2H beta-gallium selenide
functional: r2SCAN+D4
theoretical band gap: 1.3 eV
experiment: band gap = 2.0 eV

InGa3TeSe3 [P3m1], -2.4% isotropic strain within the (0001) plane
functional: PBE+D3(BJ)
theoretical band gap: 0.8 eV

Hg2Cd2S3Se [P3m1], -1% biaxial strain in the (11-20) plane
functional: B3PW91
theoretical band gap: 0.8 eV

InGaS2 [R3m], on the lattice of InGaSe2
functional: PBEsol+D3
theoretical band gap: 0.5 eV

InScN2 [P3m1]
functional: GW (G0W0@PBE)
theoretical band gap: 2.3 eV

elpasolite Cs2LiLaCl6 [Fm-3m]
functional: PBEsol
theoretical band gap: 4.5 eV

In2CO [R3m]
functional: HSE06
theoretical band gap: 0.0 eV

HfSnS4 [I212121]
functional: HSE06
theoretical band gap: 1.4 eV

willemite-II silicon nitride, +2% uniaxial strain parallel to [111]
functional: LDA
remark: doubtful: the k-points may have missed a band edge, or a crossing of bands
theoretical band gap: 3.9 eV
experiment: unstrained Si3N4 (amorphous): band gap = 5.0 eV (approximate value)

Mo2S3Se [P3m1], +2.4% uniaxial strain parallel to [11-20]
functional: GW (G0W0@PBE)
theoretical band gap: 1.1 eV
experiment: Mo2S3Se (alloy, P63/mmc): optical gap = 1.79 eV (1 layer, photoluminescence)

alpha-quartz GeO2 [P3221]
functional: WC
theoretical band gap: 3.2 eV
experiment: band gap = 6.6 eV (hexagonal, quartz type)

La2CdPb [Amm2]
functional: WC
theoretical band gap: 0.0 eV

YScInN3 [P3m1]
functional: HSE06
theoretical band gap: 2.2 eV

NbPS [Immm], +1% uniaxial strain along [100]
functional: PBEsol
theoretical band gap: 0.0 eV
experiment: unstrained NbPS (Immm): band gap = 0 eV (a metal, no gap)

MgZnSe2 [P-4m2], -0.5% isotropic strain within the (100) plane
functional: LAK
theoretical band gap: 2.8 eV

PtPdF8 [C2], +0.5% uniaxial strain parallel to [100]
functional: PBEsol
theoretical band gap: 0.7 eV